First-principles data

Formula	Space group	Case	Method	Remark	Result	measured
Ti2GaN	P63/mmc	+0.8% uniaxial strain along [1-100]	r2SCAN	-	lattice constant a 3.014 Å; lattice constant c 13.22 Å; density 5.757 g/cm³; mean distance to the nearest neighbour 2.252 Å; shortest distance from Ti to its first shell of neighbours 2.080 Å; longest distance from Ti to its first shell of neighbours 2.089 Å	unstrained Ti2GaN (hexagonal, P63/mmc): a = 3.003 Å, density = 5.75 g/cm³ (from lattice parameters)
Pb3SnSe2Te2	No. 123	uniaxially strained by +1.5% along [110]	GFN1-xTB (tight binding)	-	volume 28 Å³ per atom	-
Li3SbS3	R-3	+1% biaxial strain in the (0001) plane	LDA	-	theoretical smallest direct gap 2.182 eV	-
Pt7Ge2Si2	No. 156	-	PET-MAD-S 1.6 (machine-learned potential)	-	formation energy -0.4 eV per atom	-
MoAu5	No. 189	-	r2SCAN	-	theoretical band gap 0.0 eV	-
BaMn2PSb	No. 107	with the lattice vectors of BaMn2PAs	PBEsol+DMFT	-	largest lasting moment of a d shell in the paramagnet 1.809 μB; largest instantaneous moment of a d shell 2.545 μB	-
Rh2MnIn	No. 123	magnetic ordering: UUD	WC	-	net magnetic moment 0.4 μB per atom	-
Xe	No. 229	at 1.5 GPa	LDA	-	theoretical smallest direct gap 5.949 eV	Xe (Fm-3m) at ambient pressure: band gap = 9.3 eV (6 K, Wannier fit to the exciton series in reflectivity)
TaMn2P2	I4/mmm	-	SevenNet-l3i5 (machine-learned potential)	doubtful: it relaxed to a cell whose proportions differ from the given one's by over 8%; without LO-TO splitting	highest zone-center phonon frequency 441 cm⁻¹	-
In2Al2NAs3	No. 115	-	r2SCAN	-	volume 22 Å³ per atom	-
NbZrSTe3	No. 156	-	r²SCAN+rVV10	-	density 6.202 g/cm³; mean distance to the nearest neighbour 2.748 Å; lattice constant a 3.741 Å; lattice constant c 13.23 Å; mean distance from the Zr site to its 6 nearest neighbours 2.868 Å	-
AuBGeS4	No. 82	with the lattice vectors of AgBGeS4	HSE06	doubtful	mean electron effective mass 0.22 electron masses	-
CdHg2S2Se	No. 160	-	PBEsol	-	density 6.881 g/cm³; mean distance to the nearest neighbour 2.557 Å; lattice constant a 4.213 Å; lattice constant c 30.93 Å; mean distance from the Hg site to its 4 nearest neighbours 2.574 Å	-
La2AlO2	No. 139	-	PBEsol	-	volume 22 Å³ per atom	-
Sr3RuFe2O9	P-3m1	-	SCAN+rVV10	-	theoretical band gap 0.0 eV	-
CdPbTe2	P4/mmm	-	WC	-	density of states within about 0.2 eV of the Fermi level 0.264 states/eV per atom; mean Fermi velocity 5.107 10⁵ m/s	-
La4SnAsTe2	No. 10	with the lattice vectors of La4GeAsTe2	HSE06	-	theoretical band gap 0.0 eV	-
ScAuSn	No. 189	-	r2SCAN	-	density of states within about 0.2 eV of the Fermi level 0.414 states/eV per atom	-
TiAl3-type Pd3In	-	-	PET-OMat-S (machine-learned potential)	-	bulk modulus 140 GPa	-
MgScCuZn	No. 216	-	PBEsol	-	theoretical band gap 0.0 eV	-
Fe4MnCoPt4Ni2	P4mm	-	r2SCAN	-	net magnetic moment 1.8 μB per atom	-
Sc6RuS2	P-62m	-	PBEsol	-	density of states within about 0.2 eV of the Fermi level 0.919 states/eV per atom	-
Hf4AlC2Te	No. 187	-	r2SCAN	-	formation energy -0.9 eV per atom	-
Hf2Ni3CuGa2	No. 156	-	TASK	-	density of states within about 0.2 eV of the Fermi level 0.320 states/eV per atom	-
VRe8	No. 139	-	vdW-DF2	-	volume 16 Å³ per atom	-
Co3Pd5	No. 123	-	PET-OMat-S (machine-learned potential)	-	bulk modulus 155 GPa	-
β-Ga2O3	No. 12	-	PBEsol	-	density 5.884 g/cm³; mean distance to the nearest neighbour 1.868 Å; lattice constant a 12.28 Å; lattice constant b 3.050 Å; lattice constant c 5.813 Å; β of the conventional cell 103.7 °	density = 5.95 g/cm³ (β), a = 4.982, c = 13.433 Å (298 K, on the paper's own axes)
TiAl3-type VPt3	-	-	MACE-MPA-0 (machine-learned potential)	-	formation energy -0.5 eV per atom	formation enthalpy = -110 kJ/mol (direct synthesis calorimetry at 1473 K)
half-Heusler GdPdBi	-	-	PBEsol	-	largest spin moment on one atom 6.808 μB	-
AgRuNi2C	No. 123	-	WC	-	density of states within about 0.2 eV of the Fermi level 1.129 states/eV per atom	-
Co3PtNi2	P2/m	-	EAM (force field)	without LO-TO splitting	highest zone-center phonon frequency 297 cm⁻¹	-
CrNi6Sn	No. 123	+2% [001] uniaxial strain, lateral dimensions fixed	PBEsol	-	net magnetic moment 0.2 μB per atom	-